Calculations on BiScO₂S in P4mm with HSE yield a calculated smallest direct gap of 3.415 eV and a hole mass (harmonic mean over directions) of 0.628 m_e. With GLLB-SC, we obtain for TiGeO₄ in I4̄m2 (-1% biaxial strain in the (001) plane) a calculated smallest direct gap of 4.788 eV. Calculations on wurtzite ZnTe in P6₃mc (+2.4% biaxial strain in the (0001) plane) with GW (G₀W₀@r²SCAN) yield a calculated smallest direct gap of 2.254 eV. Experiment gives ZnTe (P63mc) a band gap of 2.3 eV (nanostructure, micro-photoluminescence of single nanowires at room temperature). Calculations on Cs₂CaCl₂I₂ in I4/mmm (+1.5% uniaxial strain along [100]) with B3PW91 yield a calculated smallest direct gap of 5.784 eV. Calculations on In3GaO6 in R3 with HLE16 yield a calculated smallest direct gap of 2.500 eV. Calculations on Cu₄Zn₂Si₂Se₅S₃ in P1 (+4.5% shear strain between [001] and [100]) with HSE yield a calculated smallest direct gap of 2.073 eV. With GGA-PBEsol, we obtain for SrGa2P2 in P63/mmc (on the lattice of SrAl2P2) (remark: doubtful: the gap is so narrow that the bands may be crossed or inverted) a calculated smallest direct gap of 0.460 eV. Calculations on ordered WS₁.₂₅Se₀.₇₅ in P3m1 with HISS+SOC yield a calculated smallest direct gap of 0.684 eV. With rSCAN, we obtain for KNa₂Sb in Fm3̄m a calculated smallest direct gap of 1.324 eV. Experiment gives it a band gap of 1.0 eV. Calculations on half-Heusler TaPtGa (+1% uniaxial strain along [110]) with HSE yield a calculated smallest direct gap of 1.588 eV. With HSE, we obtain for HgMg₂S₂Te in P3m1 a calculated smallest direct gap of 0.334 eV and a hole mass (harmonic mean over directions) of 0.214 m_e. With HSE, we obtain for GeSe in R3̄m a calculated smallest direct gap of 0.390 eV. Experimentally, GeSe (Pnma) has a smallest direct gap of 1.15 eV (single crystal, room-temperature absorption). With DD-r²SCANH, we obtain for zinc blende MgSe in F4̄3m a calculated smallest direct gap of 4.586 eV. Experiment gives it a band gap of 4.05 eV (zinc blende, 300 K). Calculations on K₂PbZrTe₄ in P2/m with AM05 yield a calculated smallest direct gap of 0.333 eV. Calculations on Cu₂InGaS₄ in I4̄ with HISS yield a calculated smallest direct gap of 2.213 eV. With PBEsol+D3(BJ), we obtain for Ag₂CdGeS₄ in I4̄2m (+1% uniaxial strain along [100]) a calculated smallest direct gap of 0.535 eV. Measurements on unstrained Ag2CdGeS4 (Pna21) find a band gap of 2.32 eV (UV/vis/NIR diffuse reflectance). Calculations on HfZrS4 in P2/m (-1.6% biaxial strain in the (001) plane) with HSE06+D3(BJ) yield a calculated smallest direct gap of 1.745 eV. With HSE, we obtain for SrNb2O6 in C2/m a calculated smallest direct gap of 5.207 eV. In the lab, SrNb2O6 (P21/c) shows a band gap of 4.18 eV (powder, UV-vis diffuse reflectance absorption edge). Calculations on Cu2Sc2SO3 in Cm with HSE yield a calculated smallest direct gap of 2.705 eV. With TASK, we obtain for Fr₆Se₂IBr in P6̄m2 a calculated smallest direct gap of 3.797 eV. Calculations on SrGeF₆ in Fm3̄m (+2.4% biaxial strain in the (111) plane, other dimensions held) with DD-r²SCANH+SOC yield a calculated smallest direct gap of 13.29 eV. With rev-vdW-DF2, we obtain for 2-MnP₄ (-1% biaxial strain in the (010) plane) a calculated smallest direct gap of 0.581 eV. When unstrained MnP4 (monoclinic 8-layer (8L), C2/c) is measured, the band gap is 0.28 eV (single crystal, thermal gap, twice the resistivity activation energy, resistivity vs temperature). With rev-vdW-DF2, we obtain for ordered Hf₀.₅Ti₀.₅O₂ in I4₁md (+2.4% uniaxial strain along [001]) a calculated smallest direct gap of 2.363 eV. Calculations on scheelite LaNbO₄ (+1.5% uniaxial strain along [001]) with HISS+SOC yield a calculated smallest direct gap of 6.685 eV. Experiment gives LaNbO4 (C2/c) an optical gap of 4.35 eV (from a fit that allows for excitons, at an unstated temperature, by diffuse reflectance, on a powder).